DFT results

Formula, Space group, Case, Method, Remark, Result, experimental value
rhombohedral YAlO₃, R-3c, "Ti on the Y site (TiY), site fraction 1/8", B1WC, -, calculated widest gap near the Fermi level 2.453 eV; calculated gap between filled and empty levels 2.398 eV; net spin moment of the cell 1 μB; largest spin moment on one atom 0.897 μB, -
InGa2P3, Pmn21, "neutral In-on-Ga antisite (site 2 of 2), 24-atom cell", HSE, -, calculated widest gap near the Fermi level 2.039 eV; calculated gap between filled and empty levels 2.039 eV, -
monoclinic LiScAs₂O₇, C2, "F on the O site (FO) (site 1 of 4), site fraction 1/21", HSE, -, calculated widest gap near the Fermi level 4.162 eV; calculated gap between filled and empty levels 0.000 eV, -
tetragonal Cs₂PtH₄, P4₂/mnm, -, mBJ, -, calculated widest gap near the Fermi level 4.195 eV; calculated gap between filled and empty levels 4.195 eV, -
chalcopyrite CuGaS₂, -, "Sb on the Cu site (SbCu), site fraction 1/8", DD-RSH-CAM, -, calculated widest gap near the Fermi level 1.947 eV; calculated gap between filled and empty levels 1.947 eV, "undoped CuGaS2 (chalcopyrite, I-42d): band gap = 2.53 eV (298 K, direct)"
tetragonal ordered Si₀.₅Ge₀.₁Sn₀.₄, I-4m2, "neutral Sn vacancy (VSn) (site 2 of 2), cell size N_atoms = 30", HSE, doubtful: a label or description may not fit the structure that was computed, calculated widest gap near the Fermi level 0.243 eV; calculated gap between filled and empty levels 0.000 eV, -
tetragonal Cs₂ReFBr₅, I4mm, -, HSE12, not the ground state, calculated widest gap near the Fermi level 3.205 eV; calculated gap between filled and empty levels 3.205 eV; largest spin moment on one atom 2.732 μB, -
BaH4O2Br2, C2/c, "neutral O vacancy, 36-atom cell", GGA-PBEsol, -, calculated widest gap near the Fermi level 4.545 eV; calculated gap between filled and empty levels 4.545 eV, -
hexagonal InGaS₃, P6₁, "Ru on the In site (RuIn), site fraction 1/6", TASK, "doubtful: the moment doesn't fit the electron count, so bands are partly filled on this k-mesh", calculated widest gap near the Fermi level 0.812 eV; calculated gap between filled and empty levels 0.000 eV, undoped InGaS3 (P61): band gap = 2.73 eV (imaging spectroscopic ellipsometry)
monoclinic ordered InSe₀.₇₅S₀.₂₅, Pm, -, sX-LDA, -, calculated widest gap near the Fermi level 0.900 eV; calculated gap between filled and empty levels 0.900 eV, -
orthorhombic SrPdPt₂O₆, Cmmm, -, HSE, -, calculated widest gap near the Fermi level 1.599 eV; calculated gap between filled and empty levels 1.599 eV, -
monoclinic Sc₄N₂Se₃, C2/m, "neutral Sc vacancy (VSc) (3-fold site), cell size N_atoms = 27", MS-PBEl, -, calculated widest gap near the Fermi level 0.698 eV; calculated gap between filled and empty levels 0.000 eV, -
rhombohedral ordered SnS₀.₇₅SeTe₀.₂₅, R3m, -, PBEsol0+SOC, -, calculated widest gap near the Fermi level 1.091 eV; calculated gap between filled and empty levels 1.091 eV, -
rhombohedral Na₂TiTeO₆, R3, "F on the O site (FO) (site 2 of 2), site fraction 1/18", HSE, -, calculated widest gap near the Fermi level 2.319 eV; calculated gap between filled and empty levels 1.218 eV; net spin moment of the cell 1 μB; largest spin moment on one atom 0.172 μB, -
orthorhombic ScAgSnS₄, Imma, -, r²SCAN, -, calculated widest gap near the Fermi level 0.368 eV; calculated gap between filled and empty levels 0.368 eV, -
trigonal ordered GaTe₀.₅Se₀.₅, P3m1, "neutral Ga vacancy (VGa) (site 6 of 6), cell size N_atoms = 36", HSE06+D3(BJ), -, calculated widest gap near the Fermi level 0.394 eV; calculated gap between filled and empty levels 0.000 eV, "GaTe0.5Se0.5 (alloy, monoclinic, C2/m): band gap = 1.8 eV (nanostructure, photoluminescence)"
monoclinic ordered In₀.₇₅Ga₀.₂₅P, Pm, "Hg on the Ga site (HgGa), site fraction 1/4", HSE, -, calculated widest gap near the Fermi level 1.419 eV; calculated gap between filled and empty levels 0.000 eV, "In0.75Ga0.25P (P63mc): band gap = 1.6 eV (nanostructure, 10 K, photoluminescence assigned to band-to-band emission)"
HfZr3Se6Te2, Cm, "Br substituting for Se (site 4 of 6), 1 in 24", HSE06+D3(BJ), -, calculated widest gap near the Fermi level 0.344 eV; calculated gap between filled and empty levels 0.000 eV, -
rhombohedral ordered CaSn₀.₇₅Ge₀.₂₅N₂, R-3m, "neutral N vacancy (VN) (next to 3 Ca and 3 Sn), cell size N_atoms = 32", r²SCAN, -, calculated widest gap near the Fermi level 0.884 eV; calculated gap between filled and empty levels 0.000 eV, -
tetragonal Zr₃Pd₄Sb₄, I-42m, "neutral Zr-on-Sb antisite defect (ZrSb) (site 1 of 2), cell size N_atoms = 33", HSE, -, calculated widest gap near the Fermi level 0.441 eV; calculated gap between filled and empty levels 0.000 eV, -
orthorhombic ordered In₀.₅Al₀.₅S, Ima2, -, HSE, -, calculated widest gap near the Fermi level 1.753 eV; calculated gap between filled and empty levels 1.753 eV, -
monoclinic LaScGe₂O₇, C2, "neutral interstitial O (Oᵢ), cell size N_atoms = 33", r2SCAN+rVV10, -, calculated widest gap near the Fermi level 4.062 eV; calculated gap between filled and empty levels 4.062 eV, -
tetragonal BeHgGeSe₄, I-4, "Al on the Ge site (AlGe), site fraction 1/5", HSE, -, calculated widest gap near the Fermi level 1.758 eV; calculated gap between filled and empty levels 0.000 eV, -
At₂Br, -, 2D sheet, HSE12s, doubtful: it relaxed to a cell whose proportions differ from the given one's by over 8%, calculated widest gap near the Fermi level 2.281 eV; calculated gap between filled and empty levels 2.281 eV, -
BaAl4O7, Pmn21, "Ga substituting for Al (site 2 of 2), 6.25% Ga", HSE, -, calculated widest gap near the Fermi level 5.917 eV; calculated gap between filled and empty levels 5.917 eV, -
tetragonal ordered Rb₀.₅K₀.₅MgH₃, P4/mmm, "Cs on the K site (CsK), site fraction 1/4", r2SCAN+SOC, -, calculated widest gap near the Fermi level 2.933 eV; calculated gap between filled and empty levels 2.933 eV, -
zeta-Nb₂O₅, -, -, r2SCANh, -, calculated widest gap near the Fermi level 3.919 eV; calculated gap between filled and empty levels 3.919 eV, Nb2O5 (U3O8 type): band gap = 3.3 eV
Al6P4AsSb, Pm, "S substituting for P (site 4 of 4), 1 in 16", HSE, -, calculated widest gap near the Fermi level 1.141 eV; calculated gap between filled and empty levels 0.000 eV, -
cubic TiRhCuSn, F-43m, "Hf on the Ti site (HfTi), site fraction 1/8", HSE, -, calculated widest gap near the Fermi level 0.261 eV; calculated gap between filled and empty levels 0.261 eV, -
tetragonal CuAlTe₂, I-42d, -, optB88-vdW, -, calculated widest gap near the Fermi level 1.017 eV; calculated gap between filled and empty levels 1.017 eV, "band gap = 2.06 eV (chalcopyrite, 300 K)"
rhombohedral Pb₃SnO₆, R-3, -, HSE, -, calculated widest gap near the Fermi level 1.681 eV; calculated gap between filled and empty levels 1.681 eV, -
rhombohedral Mg₂Co₃CuO₈, R3m, "Rh on the Co site (RhCo), site fraction 1/6", HSE12s, doubtful, calculated widest gap near the Fermi level 1.055 eV, -